| Formula | Space group | Case | Method | Remark | Result | experiment |
|---|---|---|---|---|---|---|
| Tl₂VCS | #187 | (112̄0) surface plane, 3.5 Å film | DFT (PBEsol) | - | average nearest-neighbor distance 2.281 Å; film thickness (nucleus to nucleus) 2.075 Å; minimum distance between any two atoms 1.804 Å | - |
| Ge3Si | R3m | (11-20) surface, 8.0 Å film, hydrogen-capped | DFT (PBEsol) | - | EA 3.3 eV | - |
| AlTaO4 | Pbcn | (010) surface, 16.9 Å film | DFT (PBEsol) | - | EA 3.8 eV | - |
| CdZnTe2 | I-42d | - | DFT (PBEsol) | - | volume per atom 31 Å³ per atom | - |
| Ga4ScAl3P8 | Fmm2 | - | DFT (PBEsol) | - | D_calc 3.242 g cm⁻³; average nearest-neighbor distance 2.375 Å; a-axis lattice constant 7.772 Å; lattice parameter b 7.776 Å; c-axis lattice parameter 22.12 Å; mean nearest-neighbour (NN) distance of aluminum for a coordination number of 4 2.372 Å | - |
| HfTiGeSi₃ | - | film with its surfaces parallel to the (100) planes, about 9 Å thick (on the ordered crystal's own axes), with Pt for the outermost Ge | r2SCAN meta-GGA | - | DOS near EF (about ±0.2 eV) 0.501 states/eV per atom | - |
| rutile MgF2 | P42/mnm | - | PBEsol+D3 | - | volume per atom 11 Å³ per atom | volume 10.88 Å³/atom (diffraction) |
| MoW₂SeS₅ | - | 2D form | HSE06 hybrid DFT | doubtful: it includes the strain energy of another functional's geometry | E_mix (reference: Mo₃SeS₅ and W₃SeS₅ sheets of the same type) -2.096 meV/atom | - |
| PtNi2Cu2Al5 | P3m1 | (11-20) surface, 6.0 Å film | DFT (PBE) | doubtful: it includes the strain energy of another functional's geometry | surface energy per unit area 1.5 J/m2 | - |
| L10 NiPt | - | (110) surface plane, 9.5 Å film | WC | - | workfunction 5.4 eV | - |
| TiTaNb₂C₄ | #99 | (110) surface plane, 11.1 Å film | PET-MAD-S 1.6 (machine-learned potential) | - | surface energy per unit area 1.6 J/m2 | - |
| CdZnSSe | P3m1 | N substituting for S, under -1% of biaxial strain in the (0001) plane (on the ordered crystal's own axes), 1 in 9 | DFT (PBE) | - | substitution energy E_sub 3.4 eV | - |
| ordered Mo₀.₅W₀.₅S₂ | - | 2D form | HSE06@PBE | - | EA 3.6 eV | - |
| NbW₄ | #166 | - | MACE-MPA-0 (machine-learned potential) | - | volume per atom 16 Å³ per atom | - |
| RePtS2Te2 | Imm2 | - | PET-MAD-S 1.6 (machine-learned potential) | - | formation energy per atom -0.3 eV/atom | - |
| Ta2NbC3 | C2/m | (100) surface, 6.7 Å film | DFT (PBEsol) | - | average nearest-neighbor distance 2.149 Å; film thickness (nucleus to nucleus) 4.597 Å; minimum distance between any two atoms 2.068 Å | - |